Task: estimate the r2SCAN meta-GGA result for GaVHf (#74).
Answer: V/N 16.9 Å^3/atom

Q: What does r2SCAN+rVV10 give for TlCs2TeSe (#11)?
A: The V/N is 41.6 Å^3/atom.

Q: What does r2SCAN+rVV10 give for MgCuBaTe3 (#63)?
A: The V/N is 28.9 Å^3/atom.

Q: What does r2SCAN meta-GGA give for CoMn3AsP3 (#6)?
A: The V/N is 12.8 Å^3/atom.

Task: estimate the r2SCAN meta-GGA result for orthorhombic Cu8SiS6.
Answer: V/N 15.4 Å^3/atom

Q: What does r2SCAN+U give for Ba2Co4O7Cl (P-1)?
A: The V/N is 15.5 Å^3/atom.

Task: estimate the r2SCAN meta-GGA result for TaTi3 (#25).
Answer: V/N 17.6 Å^3/atom

Q: What does r2SCAN meta-GGA give for Na2MgF4 (Pbam)?
A: The V/N is 11.7 Å^3/atom.

Task: estimate the r2SCAN meta-GGA result for Y2TbLi3Se6 (#12).
Answer: V/N 23.2 Å^3/atom

Task: estimate the r2SCAN meta-GGA result for CaY2S3 (P-3m1).
Answer: V/N 21.7 Å^3/atom

Task: estimate the r2SCAN+rVV10 result for RuAg3I2Cl6 (#12).
Answer: V/N 25.0 Å^3/atom

Task: estimate the r2SCAN meta-GGA result for Hf2Cu2Sn (Cmmm).
Answer: V/N 17.5 Å^3/atom

Task: estimate the r2SCAN meta-GGA result for TiMo2Al (F-43m).
Answer: V/N 15.5 Å^3/atom

Q: What does r2SCAN meta-GGA give for In3RhMg12 (#123)?
A: The V/N is 20.9 Å^3/atom.

Task: estimate the r2SCAN+U result for PuFr5O6 (#12).
Answer: V/N 25.1 Å^3/atom

Task: estimate the r2SCAN meta-GGA result for PtNiMn2Sb2 (#160).
Answer: V/N 18.5 Å^3/atom

When CsMgPO4·6H2O (F-43m) is measured, the volume is 10.09 Å³/atom (295 K, diffraction).
Q: What does r2SCAN meta-GGA give for CsMgPO4·6H2O (#216)?
A: The V/N is 10.1 Å^3/atom.

Q: What does r2SCAN meta-GGA give for Sn2In2Ag7 (#12)?
A: The V/N is 21.1 Å^3/atom.

Q: What does r2SCAN+rVV10 give for 1T-CrSe2?
A: The V/N is 20.3 Å^3/atom.

Task: estimate the r2SCAN meta-GGA result for Zn13Rb (#226).
Answer: V/N 16.3 Å^3/atom

Task: estimate the r2SCAN+rVV10 result for Y8AsP3Te4 (#166).
Answer: V/N 25.9 Å^3/atom

Task: estimate the r2SCAN+U result for In2MnGeO6 (#146).
Answer: V/N 11.5 Å^3/atom

Q: What does r2SCAN meta-GGA give for Ga2Pt8Ni (#12)?
A: The V/N is 14.8 Å^3/atom.

Task: estimate the r2SCAN+rVV10 result for C10H10Cl6CoN2 (P-1).
Answer: V/N 13.3 Å^3/atom

Task: estimate the r2SCAN+rVV10 result for C14H19N7 (P-1).
Answer: V/N 8.9 Å^3/atom

Task: estimate the r2SCAN meta-GGA result for CrMnK3O8 (#160).
Answer: V/N 15.6 Å^3/atom

Q: What does r2SCAN meta-GGA give for Sn2RuNiTa2 (#122)?
A: The V/N is 18.6 Å^3/atom.

Q: What does r2SCAN meta-GGA give for Nb2V4Co3N3 (C2/c)?
A: The V/N is 11.1 Å^3/atom.

Task: estimate the r2SCAN meta-GGA result for Zn6CuHf2 (#164).
Answer: V/N 15.4 Å^3/atom

Task: estimate the r2SCAN meta-GGA result for CaAuZnAl2 (Imm2).
Answer: V/N 19.9 Å^3/atom

Task: estimate the r2SCAN+rVV10 result for C30H34O8 (#5).
Answer: V/N 8.4 Å^3/atom

Q: What does r2SCAN meta-GGA give for PbHgCdF6 (P-31c)?
A: The V/N is 17.1 Å^3/atom.